DFT results

Mo₂TiS₈ (P3̄m1), under 3 GPa
functional: HSE06+D3(BJ)
remark: doubtful: the cell's symmetry or starting geometry may have kept it from a lower structure
V/N: 18.5 Å^3/atom

RuRb₄O₄ (C2/m)
functional: MACE-MPA-0 (machine-learned potential)
formation energy from the elements: -1.30 eV/atom

Heusler SnNi₂Lu (Fm3̄m)
functional: N12
V/N: 15.9 Å^3/atom
lab value: volume = 15.97 Å³/atom (diffraction)

Ni₂PdPtMn₂ (P4/mmm)
functional: vdW-DF-cx
DOS near E_F (about ±0.2 eV): 1.024 states/eV per atom
spin polarization near the Fermi level: -15.49 %
maximum local spin moment: 3.513 μB

Li₅HCl₄ (I4/mmm), ε_[110] = +1%, uniaxial
functional: r2SCAN meta-GGA
energy difference ΔE with respect to the unstrained lattice: 0.182 meV/atom
uniaxial stress (+ tensile, − compressive): 0.486 GPa

Zr2Ta2NbRu (C2/m)
functional: LDA (VWN)
DOS near E_F (about ±0.2 eV): 0.823 states/eV per atom

C₂Cl₁₆Si₆ (P1̄), under 1.5 GPa
functional: r²SCAN+D3(BJ)
electron effective mass: 1.12 m0

TiHfCd₂O₆ (R3), ε_[0001] = -3%, uniaxial
functional: r2SCAN meta-GGA
V/N: 12.3 Å^3/atom